Q: What does PBE+D3(BJ) give for Ba2PbSnCl8 (P4mm)?
A: The volume is 28.5 Å³/atom.

Measurements on unstrained RuO2 (P42/mnm) find a volume of 10.46 Å³/atom (diffraction).
Task: estimate the DFT (PBEsol) result for rutile-type ruthenium dioxide (under biaxial strain of -1% in the (001) plane).
Answer: volume 10.2 Å³/atom

Task: estimate the DFT (PBEsol) result for Li2AuCl3 (P-3m1).
Answer: volume 17.9 Å³/atom

Q: What does PBE+D3(BJ) give for NbVS4 (P-6m2)?
A: The volume is 17.7 Å³/atom.

As measured, WN (P-6m2) at ambient pressure has a volume of 10.23 Å³/atom (diffraction).
Q: What does SevenNet-0 (machine-learned potential) give for tungsten mononitride (P6_3mc) (8 GPa)?
A: The volume is 11.6 Å³/atom.

Task: estimate the SevenNet-l3i5 (machine-learned potential) result for CO2Sn2 (I-4m2).
Answer: volume 15.4 Å³/atom

Task: estimate the GFN1-xTB (tight binding) result for AlB3N4 (P-4m2).
Answer: volume 7.2 Å³/atom

Q: What does DFT (LDA) give for chalcopyrite MgSiAs2 (I-42d)?
A: The volume is 22.8 Å³/atom.

Q: What does MACE-MPA-0 (machine-learned potential) give for Sr2SnTiO6 (Amm2)?
A: The volume is 13.2 Å³/atom.

Q: What does EAM (force field) give for AgAl5Ti2 (P2)?
A: The volume is 17.3 Å³/atom.

Task: estimate the DFT (r2SCAN) result for Al7RhTi4 (Pmmm).
Answer: volume 15.5 Å³/atom

Q: What does MACE-MPA-0 (machine-learned potential) give for CoFeMn (I4mm) (under uniaxial strain of -2% in the [110] direction)?
A: The volume is 11.1 Å³/atom.